{"formula": "trigonal InGa3PSb3", "sg": "P3m1", "case": "-3% strain along [1-100], no Poisson relaxation", "xc": "PBEsol", "remark": "without LO-TO splitting", "top zone-centre optical mode [cm⁻¹]": 319}
{"formula": "orthorhombic lead dioxide", "sg": "Pnnm", "case": "pressure: 4.5 GPa", "xc": "MACE-MPA-0 (machine-learned potential)", "remark": "without LO-TO splitting", "top zone-centre optical mode [cm⁻¹]": 622, "measured": "PbO2 (P42/mnm) at ambient pressure: highest zone-centre phonon = 653 cm⁻¹ (Raman)"}
{"formula": "trigonal Ga2Al2N3P", "sg": "P3m1", "case": "pressure: 5 GPa", "xc": "HSE06", "remark": "without LO-TO splitting", "top zone-centre optical mode [cm⁻¹]": 753}
{"formula": "tetragonal Pb2TiNbO6", "sg": "P4/mmm", "xc": "r2SCAN", "remark": "without LO-TO splitting", "top zone-centre optical mode [cm⁻¹]": 617}
{"formula": "Be2Zn5S4Se3", "sg": "R3m", "xc": "PBEsol", "remark": "without LO-TO splitting", "top zone-centre optical mode [cm⁻¹]": 595}
{"formula": "SiO2", "sg": "C2221", "xc": "r2SCAN", "remark": "without LO-TO splitting", "top zone-centre optical mode [cm⁻¹]": 1259, "measured": "SiO2 (P42/mnm): highest zone-centre phonon = 966.2 cm⁻¹ (Raman)"}
{"formula": "monoclinic SnSiGe2", "sg": "Pm", "case": "under uniaxial strain of +1% in the [010] direction", "xc": "r2SCAN", "remark": "without LO-TO splitting", "top zone-centre optical mode [cm⁻¹]": 382}
{"formula": "CaMg2P2", "sg": "P-3m1", "case": "-3.6% uniaxial strain along [0001]", "xc": "PET-OMat-S (machine-learned potential)", "remark": "without LO-TO splitting", "top zone-centre optical mode [cm⁻¹]": 315}
{"formula": "orthorhombic Ag2CdGeS2Te2", "sg": "Fmm2", "xc": "LDA", "remark": "without LO-TO splitting", "top zone-centre optical mode [cm⁻¹]": 316}
{"formula": "NaSrIrH6", "sg": "F-43m", "xc": "PBEsol", "remark": "without LO-TO splitting", "top zone-centre optical mode [cm⁻¹]": 2028}
{"formula": "tetragonal HfIn2Ga", "sg": "I-4m2", "xc": "PET-OMat-S (machine-learned potential)", "remark": "without LO-TO splitting", "top zone-centre optical mode [cm⁻¹]": 161}
{"formula": "CaPb2Te3", "sg": "Immm", "xc": "r2SCAN", "remark": "without LO-TO splitting", "top zone-centre optical mode [cm⁻¹]": 164}
{"formula": "KAg2SbSe4", "sg": "I-42m", "case": "+0.5% biaxial strain in the (100) plane", "xc": "MACE-MPA-0 (machine-learned potential)", "remark": "without LO-TO splitting", "top zone-centre optical mode [cm⁻¹]": 211}
{"formula": "rhombohedral BaLa2Fe", "sg": "R3m", "xc": "HSE06", "remark": "without LO-TO splitting", "top zone-centre optical mode [cm⁻¹]": 121}
{"formula": "tetragonal AgGa2SbTe2", "sg": "I-4m2", "xc": "r2SCAN", "remark": "without LO-TO splitting", "top zone-centre optical mode [cm⁻¹]": 222}
{"formula": "cubic Sr3AuN", "sg": "Pm-3m", "xc": "HSE06", "remark": "without LO-TO splitting", "top zone-centre optical mode [cm⁻¹]": 235}